Simulation summary

At the PBE level, ordered Ba0.5Sr0.5TiO3 in I4mm, no. 107 (-2.4% biaxial strain in the (001) plane) shows a strain energy per atom of 12.16 meV per atom and an average in-plane normal stress (+ tensile, − compressive) of -5.889 GPa.
At the PBE level, zirconium tantalum niobium nitride (ZrTa3Nb4N8) in P3m1, no. 156 (+1% biaxial strain in the (0001) plane, other dimensions held) shows an electronic density of states near the Fermi level (within about 0.4 eV) of 0.249 states/eV per atom, a strain energy per atom of 4.966 meV per atom and an average in-plane normal stress (+ tensile, − compressive) of 7.458 GPa.
According to HSEsol, In3PAs2 in P3m1, no. 156 has a calculated band gap of 0.50 eV. Experimentally, In3PAs2 (alloy, F-43m) has a band gap of 0.7 eV (0 K, transmission edge and photoluminescence).
At the PBEsol level, the Ta-Ru-Co-Al compound TaRuCoAl in P4mm, no. 99 (-0.75% biaxial strain in the (001) plane) shows an electronic density of states near the Fermi level (within about 0.2 eV) of 0.605 states/eV per atom, a mean Fermi speed of 3.216 10⁵ m/s, a strain energy per atom of 2.111 meV per atom and an average in-plane normal stress (+ tensile, − compressive) of -3.164 GPa.
According to PET-OMat-S (machine-learned potential), MoRu4 in P-6m2 (+2% biaxial strain in the (0001) plane, other dimensions held) has a strain energy per atom of 21.22 meV per atom and an average in-plane normal stress (+ tensile, − compressive) of 11.59 GPa.
According to WC+SOC, VTa2C3 in P-3m1 (on the lattice of HfTa2C3) has a calculated band gap of 0.00 eV.
According to PBEsol, B2 LiAg (+2% uniaxial strain along [110]) has a ρ_calc of 6.300 g/cm^3, a mean nearest-neighbour (NN) spacing of 2.686 angstrom, a shortest Ag–neighbor distance in the first coordination shell of 2.686 angstrom, a maximum distance from Ag to its first-shell neighbors of 2.713 angstrom and a mean lateral strain ε_lat of -0.646 %. As measured, unstrained LiAg (CsCl type, Pm-3m) has a density of 5.99 g/cm³.
According to PBE, the Ca-Ga compound CaGa in Cmcm, no. 63 has a ρ_calc of 3.477 g/cm^3, a mean nearest-neighbour (NN) spacing of 2.930 angstrom, a unit-cell parameter a of 4.115 angstrom, a cell length b of 11.53 angstrom, a c of 4.420 angstrom and an avg. NN distance at the Ga site (2 neighbors) of 2.708 angstrom. In the lab, it shows a = 4.193, b = 11.447, c = 4.385 Å (diffraction, on the paper's own axes).
According to r2SCAN, barium titanium oxide (Ba3TiO5) in I4/mcm, no. 140 has a calculated minimum direct band gap of 3.216 eV.
At the PET-OMAD-S (machine-learned potential) level, LuRe6Sn6 in P6/mmm (remark: without LO-TO splitting) shows a maximum zone-center phonon frequency (no LO-TO splitting) of 228 cm-1.
At the PET-OMAD-S (machine-learned potential) level, tungsten sulfide (W3S8) in Cmmm, no. 65 shows a V/N of 20.2 Å³ per atom.
According to PBEsol, PbSnHfTiO6 in F-43m, no. 216 (at 6 GPa) has a V/N of 12.5 Å³ per atom.
According to PET-OMat-S (machine-learned potential), ScHfFe4 in F-43m (+1.5% biaxial strain in the (110) plane) has a V/N of 14.3 Å³ per atom.
According to PBE, rocksalt CsCl in Fm-3m, no. 225 (at 2 GPa) has a calculated band gap of 5.14 eV. Experiment gives CsCl (CsCl type, Pm-3m) at ambient pressure a band gap of 8.3 eV (mostly low-temperature values).
At the PBE level, the Nd-Y-Co-Ga compound NdYCo8Ga2 in P6/mmm, no. 191 shows an E_f of -0.20 eV per atom.
At the MACE-MPA-0+D3(BJ) (machine-learned potential) level, Pb2HfTiO6 in Pmm2 shows a lowest Γ-point phonon frequency excluding acoustic modes (imaginary reported as negative) of -57.31 cm-1.
At the LDA level, cadmium zinc fluoride (Cd2ZnF6) in Immm, no. 71 shows an E_f of -2.50 eV per atom.
At the LDA level, sodium lithium selenide (Na5LiSe6) in P-62m, no. 189 (+0.8% uniaxial strain along [001]) shows a calculated band gap of 0.00 eV.
At the PET-MAD-S 1.6+D3(BJ) (machine-learned potential) level, AlB7As8 in Pmm2, no. 25 (remark: without LO-TO splitting) shows a maximum zone-center phonon frequency (no LO-TO splitting) of 951 cm-1.
According to PBE, PbTiO2Te in P4/mmm, no. 123 has an elastic stiffness c44 of 12.20 GPa and a Poisson's ratio (Voigt–Reuss–Hill average) of 0.307.
According to LDA, Fe4C in Pm-3m (on the lattice of Fe4N) has a Poisson's ratio (Voigt–Reuss–Hill average) of 0.277, a longitudinal wave velocity of the polycrystalline aggregate of 7.748 km/s, a polycrystalline shear wave velocity of 4.306 km/s and a Debye temperature (elastic) of 669.8 K.
According to PET-OMat-S (machine-learned potential), sodium bismuth selenide (NaBiSe2) in P4/mmm, no. 123 has an energy per atom referenced to the R-3m atomic arrangement of 115.2 meV per atom.
According to r2SCAN, Hf2Zr2C3N in R-3m, no. 166 (-0.5% biaxial strain in the (0001) plane) has an electronic density of states near the Fermi level (within about 0.2 eV) of 0.140 states/eV per atom, a strain energy per atom of 1.229 meV per atom and an average in-plane normal stress (+ tensile, − compressive) of -2.943 GPa.
At the HSE06@PBE level, a 2D form of BiSbS3 (+3% biaxial strain in its plane) shows a calculated band gap of 1.15 eV.